First-principles data

At the rev-vdW-DF2 level, trigonal InGa2BN4 (#156) (pressure: 4 GPa) shows a calculated band gap of 1.01 eV.
According to PBE+D3(BJ), monoclinic BiS2 (#12) (+1% biaxial strain parallel to (001)) has a calculated band gap of 1.03 eV. In experiments on BiS2 (monoclinic high-pressure phase, C2/m), the band gap is 1.1 eV (powder, UV-Vis-NIR spectroscopy).
At the HSE06@PBE level, hexagonal GaBNP (#187) (-2.4% biaxial strain parallel to (0001)) shows a calculated band gap of 0.56 eV.
At the GGA-PBE level, Y2GeSiO7 (Cm) (+1.5% biaxial strain in the (010) plane, other dimensions held) shows a calculated band gap of 4.23 eV.
At the HSE06@PBE level, monoclinic ordered SnGe0.5Si1.5N4 (#6) (+0.75% [010]/[100] shear strain) shows a calculated band gap of 3.17 eV.
According to PBEsol0, rhombohedral ordered Mg0.2Zn0.8O (#160) (-0.5% biaxial strain parallel to (0001)) has a calculated band gap of 3.32 eV. Measurements on Mg0.2Zn0.8O (wurtzite, P63mc) find a band gap of 3.58 eV (film, 300 K, UV-Vis transmittance and reflectance).
According to HSE, tetragonal Pb3SnTi2O9 (#123) has a calculated band gap of 2.98 eV.
According to PBE0@PBE, an isolated sheet of Ge2CO2 (strained -1.5% along both in-plane axes) has a calculated band gap of 3.92 eV.
At the HSE level, trigonal GaAl5N6 (#156) (fixed InAl5N6 cell) shows a calculated band gap of 4.32 eV.
According to r²SCAN, monoclinic ordered Ge0.5Si2.5N4 (#6) (-1% biaxial strain parallel to (001)) has a calculated band gap of 4.77 eV.
According to HSE06@PBE, tetragonal ordered LiAl0.5In0.5Te2 (#82) has a calculated band gap of 2.51 eV.
At the B3LYP level, MgBi2TiO6 (R-3) (-1.5% biaxial strain in the (0001) plane) shows a calculated band gap of 4.10 eV.